Relaxed structures from a DFT study of Re on As's site in As2Se3 (P21/c)

They can include metastable forms and reference structures, such as a clean host or a free molecule. Learned potentials proposed many of the starting structures, and made any amorphous part.

A periodic cell (As23ReSe36, charge -2), relaxed in r2SCAN+rVV10 with forces of up to 0.25 eV/Å left:
60
Lattice="0 9.9959 0 0.1042 0 12.0943 12.9675 0 0.0064" pbc="T T T"
As 12.713 6.561 0.206
As 3.936 6.723 0.178
As 8.31 6.777 0.175
Se 0.274 8.76 1.027
Se 4.599 8.836 1.137
Se 9.052 8.848 1.12
Se 1.525 1.961 1.17
Se 6.091 2.135 1.508
Se 10.39 2.091 1.464
Se 11.131 5.878 1.936
Se 2.439 5.985 1.9
Se 6.792 5.988 1.911
As 6.203 8.14 2.814
As 10.638 8.096 2.814
As 1.762 8.225 2.858
As 0.232 2.616 3.151
As 4.697 3.052 3.332
As 9.081 3.126 3.298
Se 0.16 0.479 4.132
Se 4.165 0.892 4.215
Se 8.423 0.976 4.193
Se 0.447 7.006 4.529
Se 4.855 7.14 4.598
Se 9.193 7.243 4.591
Se 1.849 3.677 4.74
Se 10.629 3.695 5.018
Se 6.277 3.824 5.037
As 2.42 1.636 5.816
As 7.012 1.739 5.985
As 1.842 8.179 6.178
As 10.741 8.32 6.171
As 6.195 8.411 6.207
As 11.134 1.655 6.413
Se 2.608 6.093 7.124
Se 11.119 6.163 7.195
Se 7.17 6.462 7.253
Se 3.83 2.852 7.514
Se 8.462 3.002 7.734
Se 12.586 2.85 7.752
Se 4.628 9.068 7.938
Se 9.273 9.549 7.899
Se 0.395 8.934 7.963
Re 10.408 1.797 8.878
As 12.748 6.754 8.873
As 4.103 6.891 8.858
As 8.661 7.274 8.97
As 2.439 1.854 9.232
As 6.698 2.114 9.283
Se 10.489 4.064 10.099
Se 1.822 3.947 10.21
Se 6.199 4.176 10.345
Se 12.083 1.071 10.629
Se 11.4 7.717 10.64
Se 2.64 7.846 10.566
Se 7.034 8 10.643
Se 8.589 1.349 10.711
Se 4.155 1.158 10.906
As 13.046 3.092 11.727
As 4.637 3.215 12.011
As 9.124 3.405 11.956

A periodic cell (As23ReSe36, charge -2, atomic moments summing to 1.5 μB), relaxed in r2SCAN+rVV10 with forces of up to 0.15 eV/Å left:
60
Lattice="0 9.9959 0 0.1042 0 12.0943 12.9675 0 0.0064" pbc="T T T"
As 12.615 6.603 0.222
As 3.905 6.713 0.212
As 8.226 6.734 0.213
Se 1.6 1.993 1.147
Se 0.235 8.764 1.078
Se 8.963 8.823 1.143
Se 4.554 8.817 1.181
Se 6.128 2.109 1.463
Se 10.43 2.074 1.461
Se 2.395 5.954 1.921
Se 11.068 5.909 1.984
Se 6.73 5.962 1.99
As 6.157 8.125 2.866
As 10.545 8.12 2.857
As 1.763 8.182 2.865
As 0.31 2.677 3.124
As 9.06 3.118 3.238
As 4.736 3.041 3.278
Se 0.22 0.555 4.125
Se 4.222 0.879 4.19
Se 8.454 0.956 4.161
Se 0.427 7.027 4.57
Se 4.793 7.151 4.638
Se 1.942 3.681 4.733
Se 9.131 7.309 4.672
Se 6.307 3.817 4.968
Se 10.552 3.8 4.967
As 2.502 1.633 5.798
As 7.028 1.708 5.929
As 11.145 1.741 6.248
As 1.828 8.188 6.216
As 6.187 8.34 6.266
As 10.711 8.417 6.251
Se 2.589 6.107 7.162
Se 11.068 6.221 7.234
Se 6.969 6.292 7.303
Se 3.933 2.871 7.486
Se 12.598 2.859 7.649
Se 8.444 3.035 7.633
Se 0.367 8.947 7.997
Se 4.637 9.066 7.986
Se 9.396 9.568 7.96
Re 10.535 1.889 8.813
As 12.688 6.783 8.919
As 4.08 6.893 8.908
As 8.454 6.964 9.03
As 2.553 1.871 9.209
As 6.785 2.097 9.243
Se 10.493 4.087 10.086
Se 1.882 3.958 10.168
Se 6.284 4.167 10.307
Se 12.148 1.115 10.553
Se 8.688 1.303 10.644
Se 2.618 7.856 10.615
Se 11.308 7.749 10.665
Se 6.936 7.905 10.691
Se 4.205 1.161 10.887
As 0.169 3.106 11.689
As 9.169 3.347 11.934
As 4.719 3.227 11.973

A periodic cell (As23ReSe36, charge -4), relaxed in r2SCAN+rVV10 with forces of up to 0.14 eV/Å left:
60
Lattice="0 9.9959 0 0.1042 0 12.0943 12.9675 0 0.0064" pbc="T T T"
As 7.994 6.71 0.134
As 12.396 6.644 0.164
As 3.742 6.702 0.166
Se 1.723 1.841 1.129
Se 0.069 8.765 1.065
Se 4.404 8.781 1.192
Se 8.725 8.779 1.157
Se 10.571 1.986 1.431
Se 6.28 2.007 1.465
Se 2.211 5.909 1.828
Se 6.533 5.849 1.98
Se 10.901 5.91 1.96
As 1.612 8.164 2.836
As 5.97 8.001 2.875
As 10.325 8.104 2.86
As 0.428 2.585 3.073
As 4.959 2.931 3.326
As 9.267 3.072 3.253
Se 0.27 0.482 4.112
Se 8.729 0.905 4.238
Se 4.354 0.797 4.303
Se 0.31 6.985 4.549
Se 2.062 3.654 4.632
Se 4.578 7.035 4.629
Se 9.004 7.32 4.736
Se 10.818 3.814 4.866
Se 6.546 3.713 4.973
As 2.574 1.658 5.805
As 7.313 1.638 6.028
As 1.723 8.151 6.179
As 6.002 8.244 6.22
As 10.652 8.508 6.262
As 11.392 1.804 6.415
Se 2.436 6.077 7.176
Se 10.96 6.277 7.2
Se 6.641 6.176 7.353
Se 3.966 2.917 7.468
Se 8.715 3.15 7.657
Se 12.831 3.117 7.678
Se 0.283 8.958 7.949
Se 4.481 9.034 7.938
Se 9.488 9.755 8.001
Re 10.667 2.033 8.78
As 12.522 6.815 8.92
As 3.928 6.882 8.92
As 8.2 6.882 8.963
As 2.567 1.963 9.205
As 6.943 2.287 9.242
Se 10.751 4.175 10.207
Se 2.017 4.034 10.273
Se 6.424 4.278 10.415
Se 12.317 1.152 10.493
Se 8.832 1.412 10.6
Se 11.115 7.843 10.627
Se 2.464 7.906 10.6
Se 6.793 7.961 10.64
Se 4.328 1.184 10.82
As 0.286 3.082 11.749
As 4.835 3.164 12.033
As 9.353 3.403 11.975

A periodic cell (As23ReSe36, charge -3, atomic moments summing to 0.7 μB), relaxed in r2SCAN+rVV10 with forces of up to 0.10 eV/Å left:
60
Lattice="0 9.9959 0 0.1042 0 12.0943 12.9675 0 0.0064" pbc="T T T"
As 12.626 6.599 0.194
As 3.931 6.72 0.205
As 8.242 6.708 0.203
Se 0.235 8.77 1.042
Se 8.985 8.805 1.12
Se 1.554 1.971 1.152
Se 4.594 8.831 1.156
Se 6.084 2.114 1.48
Se 10.411 2.052 1.452
Se 2.42 5.977 1.913
Se 11.101 5.89 1.967
Se 6.745 5.959 1.992
As 6.189 8.136 2.85
As 10.555 8.1 2.847
As 1.758 8.22 2.844
As 0.25 2.641 3.125
As 4.707 3.037 3.309
As 9.081 3.107 3.262
Se 0.182 0.516 4.125
Se 4.155 0.884 4.204
Se 8.455 0.941 4.186
Se 0.448 7.042 4.547
Se 4.823 7.177 4.628
Se 1.874 3.695 4.718
Se 9.134 7.294 4.652
Se 10.598 3.776 4.942
Se 6.297 3.791 4.994
As 2.416 1.652 5.799
As 7.043 1.692 5.963
As 1.846 8.204 6.199
As 10.688 8.428 6.237
As 6.224 8.362 6.255
As 11.155 1.718 6.396
Se 2.611 6.114 7.134
Se 11.105 6.21 7.182
Se 6.99 6.285 7.293
Se 3.855 2.87 7.493
Se 8.484 3.024 7.701
Se 12.623 2.967 7.684
Se 0.394 8.949 7.981
Se 4.662 9.069 7.971
Se 9.381 9.57 7.965
Re 10.471 1.899 8.799
As 12.699 6.769 8.879
As 4.107 6.891 8.883
As 8.488 6.914 9.008
As 2.435 1.891 9.197
As 6.747 2.107 9.262
Se 10.532 4.088 10.12
Se 1.847 3.979 10.203
Se 6.23 4.156 10.343
Se 12.14 1.106 10.534
Se 8.659 1.308 10.637
Se 11.319 7.737 10.633
Se 2.642 7.845 10.592
Se 6.97 7.871 10.668
Se 4.128 1.159 10.879
As 0.104 3.097 11.699
As 9.161 3.355 11.925
As 4.638 3.204 11.99

A periodic cell (As23ReSe36, charge -1, atomic moments summing to 0.9 μB), relaxed in r2SCAN+rVV10 with forces of up to 0.15 eV/Å left:
60
Lattice="0 9.9959 0 0.1042 0 12.0943 12.9675 0 0.0064" pbc="T T T"
As 12.715 6.559 0.228
As 3.932 6.725 0.192
As 8.306 6.781 0.174
Se 0.28 8.751 1.057
Se 4.601 8.83 1.149
Se 9.039 8.848 1.13
Se 1.559 1.988 1.181
Se 6.093 2.148 1.491
Se 10.378 2.093 1.479
Se 11.115 5.882 1.947
Se 2.442 5.977 1.925
Se 6.788 5.989 1.904
As 6.202 8.132 2.826
As 10.636 8.102 2.81
As 1.784 8.197 2.865
As 0.256 2.676 3.146
As 4.691 3.081 3.301
As 9.032 3.117 3.275
Se 0.145 0.548 4.141
Se 4.188 0.909 4.187
Se 8.378 0.965 4.158
Se 0.442 7.02 4.549
Se 4.844 7.125 4.598
Se 9.198 7.233 4.595
Se 1.875 3.68 4.761
Se 10.557 3.695 5.034
Se 6.269 3.854 5.003
As 2.487 1.643 5.818
As 6.963 1.746 5.937
As 1.849 8.185 6.193
As 10.757 8.282 6.177
As 6.187 8.386 6.21
As 11.121 1.635 6.26
Se 2.61 6.099 7.136
Se 11.106 6.161 7.237
Se 7.163 6.451 7.257
Se 3.897 2.862 7.513
Se 12.488 2.746 7.737
Se 8.409 2.993 7.667
Se 4.635 9.071 7.944
Se 9.273 9.513 7.896
Se 0.381 8.935 7.975
Re 10.445 1.782 8.927
As 12.763 6.767 8.905
As 4.101 6.9 8.87
As 8.634 7.3 8.987
As 2.529 1.847 9.238
As 6.728 2.102 9.27
Se 10.443 4.047 10.085
Se 1.82 3.93 10.18
Se 6.229 4.184 10.305
Se 2.645 7.856 10.587
Se 12.057 1.068 10.657
Se 8.585 1.323 10.734
Se 11.4 7.71 10.664
Se 7.019 8.028 10.659
Se 4.193 1.174 10.911
As 0.122 3.098 11.726
As 4.682 3.254 11.989
As 9.116 3.385 11.966

A periodic cell (As23ReSe36, charge +1, atomic moments summing to 0.9 μB), relaxed in r2SCAN+rVV10 with forces of up to 0.27 eV/Å left:
60
Lattice="0 9.9959 0 0.1042 0 12.0943 12.9675 0 0.0064" pbc="T T T"
As 8.125 6.8 0.139
As 3.787 6.794 0.153
As 12.502 6.809 0.17
Se 4.455 8.833 1.207
Se 0.149 8.887 1.172
Se 8.784 8.85 1.167
Se 6.259 1.986 1.492
Se 10.604 2.035 1.545
Se 1.916 2.105 1.488
Se 6.61 5.937 1.845
Se 2.27 5.984 1.884
Se 10.961 5.974 1.871
As 10.374 8.089 2.848
As 6.007 8.031 2.878
As 1.686 8.108 2.876
As 4.818 3.028 3.204
As 0.541 3.096 3.237
As 9.05 3.095 3.176
Se 8.484 0.925 4.093
Se 4.262 0.903 4.219
Se 12.871 0.948 4.161
Se 0.29 7.04 4.579
Se 4.596 6.994 4.574
Se 8.985 7.021 4.562
Se 2.143 3.814 4.911
Se 6.391 3.816 4.867
Se 10.608 3.811 4.881
As 11.158 1.647 5.743
As 2.742 1.742 5.94
As 7.02 1.718 5.851
As 10.421 8.143 6.192
As 1.696 8.228 6.209
As 6.004 8.196 6.182
Se 2.356 6.171 7.249
Se 11.025 6.105 7.295
Se 6.676 6.167 7.256
Se 8.482 2.936 7.479
Se 12.553 2.543 7.579
Se 4.171 2.921 7.555
Se 8.814 9.065 7.811
Se 0.18 9.04 7.937
Se 4.52 9.075 7.905
As 12.614 6.926 8.948
As 3.908 6.971 8.921
As 8.233 6.999 8.91
As 7.106 1.859 9.139
As 2.732 2.01 9.301
Re 11.121 2.404 9.481
Se 6.629 3.927 10.252
Se 2.254 4.172 10.266
Se 9.273 1.101 10.378
Se 10.406 4.41 10.44
Se 2.501 8.014 10.626
Se 6.832 8.024 10.629
Se 11.21 7.99 10.638
Se 4.269 1.155 10.957
Se 12.665 1.48 10.995
As 5.004 3.208 11.942
As 9.189 2.929 12.045
As 0.74 3.449 12

A periodic cell (As23ReSe36, charge +1, atomic moments summing to 2.6 μB), relaxed in r2SCAN+rVV10 with forces of up to 0.21 eV/Å left:
60
Lattice="0 9.9959 0 0.1042 0 12.0943 12.9675 0 0.0064" pbc="T T T"
As 3.757 6.769 0.147
As 8.116 6.755 0.167
As 12.479 6.799 0.158
Se 4.438 8.807 1.2
Se 8.788 8.808 1.181
Se 0.102 8.881 1.158
Se 1.806 2.09 1.359
Se 6.314 1.977 1.461
Se 10.587 2.098 1.504
Se 6.585 5.903 1.868
Se 10.971 5.927 1.883
Se 2.214 5.982 1.866
As 5.996 8.012 2.872
As 10.365 8.044 2.858
As 1.654 8.109 2.861
As 0.525 3.088 3.182
As 9.101 3.086 3.216
As 4.964 3.003 3.26
Se 8.558 0.885 4.108
Se 12.931 0.941 4.13
Se 4.399 0.882 4.278
Se 4.606 6.988 4.599
Se 8.974 7.015 4.593
Se 0.261 7.053 4.573
Se 2.212 3.792 4.789
Se 6.524 3.782 4.945
Se 10.655 3.776 4.923
As 11.295 1.637 5.788
As 7.178 1.664 5.907
As 2.778 1.754 5.9
As 1.672 8.242 6.194
As 6.017 8.198 6.198
As 10.399 8.196 6.197
Se 2.323 6.179 7.225
Se 6.716 6.176 7.271
Se 11.033 6.161 7.271
Se 12.599 2.757 7.534
Se 4.146 2.941 7.56
Se 8.673 2.946 7.634
Se 0.18 9.087 7.93
Se 4.512 9.053 7.913
Se 8.859 9.096 7.894
As 3.881 6.946 8.91
As 8.267 6.993 8.937
As 12.591 6.971 8.946
Re 10.892 2.235 9.21
As 2.723 1.947 9.271
As 7.109 1.963 9.26
Se 2.089 4.071 10.222
Se 6.552 4.062 10.273
Se 10.625 4.321 10.353
Se 2.49 8.002 10.621
Se 11.151 7.974 10.642
Se 9.002 1.254 10.715
Se 6.836 7.983 10.651
Se 12.521 1.346 10.786
Se 4.329 1.191 10.927
As 0.503 3.324 11.895
As 4.995 3.233 11.984
As 9.217 3.284 12.093

A periodic cell (As23ReSe36, charge +3, atomic moments summing to 0.8 μB), relaxed in r2SCAN+rVV10 with forces of up to 0.18 eV/Å left:
60
Lattice="0 9.9959 0 0.1042 0 12.0943 12.9675 0 0.0064" pbc="T T T"
As 9.021 2.984 0.122
As 3.808 6.803 0.135
As 8.127 6.752 0.128
As 12.538 6.849 0.152
Se 4.476 8.839 1.196
Se 8.777 8.786 1.174
Se 0.153 8.909 1.175
Se 1.87 2.075 1.416
Se 6.299 2.07 1.377
Se 10.512 1.947 1.619
Se 6.6 5.903 1.847
Se 10.993 5.931 1.83
Se 2.265 5.977 1.847
As 10.365 8.021 2.845
As 6.014 8.005 2.87
As 1.699 8.089 2.863
As 4.925 3.166 3.123
As 0.496 3.067 3.186
As 9.018 3.106 3.289
Se 8.38 0.875 4.055
Se 12.896 0.929 4.182
Se 4.581 0.967 4.276
Se 0.294 7.032 4.558
Se 4.61 6.963 4.572
Se 8.985 6.97 4.568
Se 2.183 3.796 4.785
Se 6.433 3.834 4.885
Se 10.645 3.775 4.916
As 6.693 1.525 5.628
As 11.203 1.605 5.76
As 2.747 1.788 5.909
As 6.039 8.132 6.185
As 10.411 8.148 6.182
As 1.714 8.219 6.173
Se 2.334 6.16 7.219
Se 6.734 6.111 7.265
Se 11.078 6.132 7.273
Se 4.084 2.936 7.558
Se 12.458 2.662 7.653
Se 8.976 2.845 7.798
Se 4.568 9.017 7.903
Se 8.849 9.021 7.865
Se 0.204 9.096 7.881
As 3.9 6.923 8.902
As 8.277 6.937 8.928
As 12.647 6.991 8.916
As 7.226 1.86 9.175
As 2.67 1.932 9.288
Re 10.86 2.576 9.428
Se 6.67 3.971 10.166
Se 2.045 4.084 10.204
Se 9.156 1.107 10.611
Se 10.696 4.509 10.623
Se 2.524 8.003 10.604
Se 6.861 7.984 10.618
Se 11.2 7.986 10.62
Se 4.274 1.19 10.927
Se 12.456 1.37 10.85
As 5.007 3.296 11.824
As 0.581 3.286 11.948

A periodic cell (As23ReSe36, charge +1, atomic moments summing to 2.6 μB), relaxed in r2SCAN+rVV10 with forces of up to 0.18 eV/Å left:
60
Lattice="0 9.9959 0 0.1042 0 12.0943 12.9675 0 0.0064" pbc="T T T"
As 3.788 6.72 0.2
As 8.184 6.787 0.218
As 12.479 6.782 0.211
Se 4.462 8.793 1.19
Se 0.185 8.858 1.194
Se 8.784 8.874 1.213
Se 6.245 2.06 1.445
Se 10.541 2.185 1.375
Se 1.903 2.086 1.471
Se 2.271 5.941 1.941
Se 6.667 5.936 1.935
Se 10.934 6.018 1.94
As 1.705 8.082 2.908
As 6.015 8.054 2.89
As 10.412 8.181 2.87
As 9.092 3.195 3.022
As 0.443 3.079 3.163
As 4.824 3.088 3.159
Se 4.241 0.944 4.108
Se 12.516 1.011 4.144
Se 8.852 1.036 4.234
Se 4.628 7.018 4.614
Se 0.26 7.092 4.612
Se 9.009 7.273 4.65
Se 6.437 3.802 4.848
Se 10.601 3.998 4.76
Se 1.986 3.775 4.875
Re 10.846 1.835 5.736
As 2.704 1.706 5.842
As 7.051 1.723 5.827
As 1.698 8.233 6.242
As 6.027 8.217 6.229
As 10.414 8.406 6.307
Se 2.355 6.151 7.234
Se 11.059 6.269 7.222
Se 6.721 6.165 7.25
Se 12.497 2.557 7.379
Se 8.655 2.755 7.37
Se 4.13 2.901 7.44
Se 0.248 9.033 8.025
Se 4.505 9.025 7.952
Se 8.836 9.062 8.029
As 3.908 6.9 8.932
As 8.265 6.909 8.956
As 12.61 6.894 8.972
As 7.061 1.821 9.22
As 2.791 1.897 9.212
As 11.248 1.786 9.329
Se 6.516 4.023 10.086
Se 10.733 4.017 10.096
Se 2.201 4.03 10.175
Se 2.514 7.926 10.66
Se 6.843 7.906 10.672
Se 11.182 7.94 10.665
Se 4.441 1.157 10.842
Se 12.958 1.17 10.926
Se 8.545 1.173 10.972
As 9.188 3.335 11.838
As 0.639 3.265 11.877
As 5.003 3.258 11.864

A periodic cell (As23ReSe36, charge +1, atomic moments summing to 2.6 μB), relaxed in r2SCAN+rVV10 with forces of up to 0.10 eV/Å left:
60
Lattice="0 9.9959 0 0.1042 0 12.0943 12.9675 0 0.0064" pbc="T T T"
As 3.806 6.731 0.183
As 8.179 6.796 0.192
As 12.491 6.775 0.189
Se 0.18 8.842 1.201
Se 4.459 8.8 1.193
Se 8.797 8.869 1.209
Se 10.568 2.175 1.393
Se 1.94 2.074 1.483
Se 6.246 2.055 1.458
Se 2.293 5.935 1.92
Se 6.658 5.944 1.907
Se 10.942 5.991 1.905
As 1.716 8.066 2.901
As 6.018 8.054 2.886
As 10.404 8.136 2.867
As 9.125 3.183 3.042
As 0.47 3.059 3.175
As 4.833 3.072 3.175
Se 4.247 0.932 4.129
Se 12.555 1.017 4.199
Se 8.917 1.047 4.302
Se 4.639 7.005 4.607
Se 0.289 7.053 4.604
Se 8.997 7.186 4.624
Se 10.641 4.005 4.762
Se 2.016 3.777 4.878
Se 6.453 3.796 4.854
Re 10.909 1.883 5.776
As 2.716 1.711 5.86
As 7.075 1.733 5.856
As 1.716 8.212 6.23
As 6.039 8.206 6.22
As 10.424 8.303 6.27
Se 2.369 6.138 7.24
Se 11.063 6.189 7.233
Se 6.724 6.157 7.253
Se 12.534 2.657 7.413
Se 8.67 2.783 7.393
Se 4.136 2.902 7.464
Se 4.522 9.025 7.94
Se 0.242 9.028 7.985
Se 8.876 9.051 7.989
As 3.928 6.902 8.926
As 8.271 6.917 8.948
As 12.622 6.898 8.956
As 2.787 1.903 9.229
As 7.087 1.851 9.231
As 11.295 1.808 9.325
Se 6.522 4.039 10.112
Se 10.762 4.023 10.135
Se 2.207 4.034 10.199
Se 2.529 7.936 10.643
Se 11.202 7.947 10.648
Se 6.847 7.934 10.651
Se 4.43 1.158 10.861
Se 12.984 1.168 10.936
Se 8.573 1.177 10.968
As 5.01 3.25 11.879
As 0.659 3.256 11.905
As 9.215 3.327 11.863

A periodic cell (As23ReSe36, charge +1, atomic moments summing to 0.8 μB), relaxed in r2SCAN+rVV10 with forces of up to 0.21 eV/Å left:
60
Lattice="0 9.9959 0 0.1042 0 12.0943 12.9675 0 0.0064" pbc="T T T"
As 3.832 6.741 0.175
As 8.206 6.811 0.19
As 12.517 6.779 0.197
Se 4.493 8.799 1.197
Se 0.214 8.853 1.196
Se 8.828 8.882 1.212
Se 1.963 2.122 1.442
Se 10.569 2.16 1.389
Se 6.248 2.07 1.454
Se 2.323 5.947 1.909
Se 6.683 5.941 1.898
Se 10.971 6.008 1.908
As 6.044 8.042 2.893
As 1.737 8.072 2.902
As 10.436 8.158 2.869
As 9.094 3.003 3.07
As 4.835 3.063 3.19
As 0.574 3.183 3.15
Se 12.421 1.196 3.977
Se 4.263 0.908 4.113
Se 8.96 0.938 4.466
Se 0.311 7.036 4.598
Se 4.661 7.002 4.613
Se 9.005 7.26 4.631
Se 10.401 4.202 4.783
Se 2.107 3.786 4.893
Se 6.465 3.767 4.867
Re 10.878 2.085 5.59
As 2.735 1.685 5.842
As 7.014 1.718 5.937
As 1.723 8.196 6.232
As 6.059 8.209 6.226
As 10.495 8.268 6.293
Se 2.398 6.131 7.243
Se 12.452 2.289 7.32
Se 11.055 6.133 7.268
Se 6.755 6.16 7.251
Se 8.588 2.811 7.441
Se 4.141 2.865 7.471
Se 4.54 9.025 7.944
Se 0.242 8.97 8
Se 8.932 9.057 7.997
As 3.948 6.904 8.931
As 8.299 6.929 8.946
As 12.642 6.838 8.966
As 2.78 1.875 9.224
As 7.037 1.869 9.259
As 11.192 1.79 9.382
Se 2.171 4.022 10.142
Se 6.487 4.049 10.144
Se 10.762 4.036 10.136
Se 2.541 7.934 10.641
Se 11.225 7.922 10.642
Se 6.877 7.956 10.651
Se 4.399 1.157 10.886
Se 12.933 1.18 10.944
Se 8.558 1.201 10.99
As 0.653 3.275 11.884
As 4.967 3.259 11.899
As 9.19 3.355 11.871

A periodic cell (As23ReSe36, charge -1, atomic moments summing to 1 μB), relaxed in r2SCAN+rVV10 with forces of up to 0.10 eV/Å left:
60
Lattice="0 9.9959 0 0.1042 0 12.0943 12.9675 0 0.0064" pbc="T T T"
As 9.208 3.333 0.078
As 12.392 6.856 0.137
As 3.738 6.746 0.157
As 8.064 6.785 0.187
Se 4.416 8.793 1.204
Se 0.051 8.909 1.198
Se 8.664 8.829 1.29
Se 2.016 1.973 1.359
Se 6.204 1.995 1.455
Se 10.674 2.116 1.582
Se 10.882 5.96 1.788
Se 6.542 5.876 1.882
Se 2.181 5.97 1.864
As 1.648 8.128 2.831
As 5.94 7.968 2.904
As 10.238 8.007 2.928
As 0.487 3.014 3.111
As 4.805 2.929 3.222
As 9.702 3.315 3.584
Se 12.518 1.029 4.134
Se 4.164 0.798 4.159
Se 4.55 6.916 4.614
Se 8.858 6.877 4.611
Se 0.272 7.123 4.569
Se 9.078 0.543 4.722
Se 11.519 4.328 4.703
Se 6.523 3.505 4.812
Se 2.067 3.745 4.814
Re 10.756 2.183 5.597
As 2.644 1.69 5.858
As 7.172 1.48 5.951
As 6.007 8.098 6.201
As 10.241 8.1 6.237
As 1.627 8.261 6.24
Se 8.803 2.888 7.053
Se 2.26 6.171 7.241
Se 6.626 6.059 7.296
Se 12.448 2.706 7.371
Se 4.152 2.849 7.416
Se 10.808 6.043 7.393
Se 4.506 8.996 7.911
Se 8.706 8.975 7.932
Se 12.971 9.006 7.892
As 3.849 6.903 8.917
As 8.185 6.871 8.986
As 12.423 6.903 8.957
As 2.782 1.91 9.192
As 11.186 1.974 9.308
As 7.136 2.011 9.399
Se 2.221 4.027 10.18
Se 6.508 4.121 10.292
Se 10.749 4.132 10.363
Se 2.471 7.967 10.626
Se 11.063 8.033 10.64
Se 6.76 7.969 10.668
Se 4.463 1.138 10.785
Se 12.944 1.202 10.811
Se 8.609 1.26 11.103
As 0.675 3.201 11.91
As 4.892 3.18 11.96

A periodic cell (As23ReSe36, charge +1, atomic moments summing to 2.5 μB), relaxed in r2SCAN+rVV10:
60
Lattice="0 9.9959 0 0.1042 0 12.0943 12.9675 0 0.0064" pbc="T T T"
As 3.863 6.71 0.191
As 12.512 6.727 0.186
As 8.197 6.792 0.187
Se 0.223 8.803 1.166
Se 4.5 8.793 1.18
Se 8.839 8.87 1.188
Se 10.52 2.153 1.404
Se 1.856 2.063 1.493
Se 6.16 2.058 1.463
Se 2.338 5.928 1.926
Se 6.699 5.978 1.932
Se 10.957 5.987 1.915
As 1.754 8.065 2.886
As 6.056 8.091 2.897
As 10.445 8.15 2.851
As 9.089 3.164 3.053
As 0.412 3.09 3.17
As 4.744 3.062 3.19
Se 4.165 0.929 4.156
Se 12.509 1.014 4.183
Se 8.864 1.021 4.314
Se 4.673 7.04 4.611
Se 0.302 7.093 4.598
Se 9.051 7.224 4.631
Se 10.598 3.995 4.787
Se 1.947 3.8 4.885
Se 6.391 3.793 4.859
Re 10.882 1.855 5.763
As 2.631 1.731 5.878
As 7.027 1.737 5.866
As 1.749 8.215 6.234
As 6.074 8.222 6.235
As 10.465 8.359 6.295
Se 2.398 6.132 7.221
Se 6.793 6.161 7.229
Se 11.106 6.223 7.199
Se 12.485 2.668 7.408
Se 8.581 2.815 7.433
Se 4.07 2.895 7.475
Se 0.279 9.014 8.005
Se 4.57 9.006 7.968
Se 8.916 9.057 8.029
As 3.97 6.867 8.912
As 8.31 6.9 8.949
As 12.662 6.87 8.952
As 2.682 1.915 9.23
As 7.043 1.861 9.225
As 11.239 1.796 9.317
Se 6.434 4.028 10.119
Se 10.704 4.017 10.125
Se 2.109 4.052 10.192
Se 2.576 7.885 10.638
Se 6.871 7.926 10.638
Se 11.225 7.904 10.642
Se 4.277 1.145 10.889
Se 12.92 1.157 10.935
Se 8.508 1.182 10.984
As 4.914 3.237 11.876
As 0.584 3.252 11.906
As 9.181 3.324 11.871
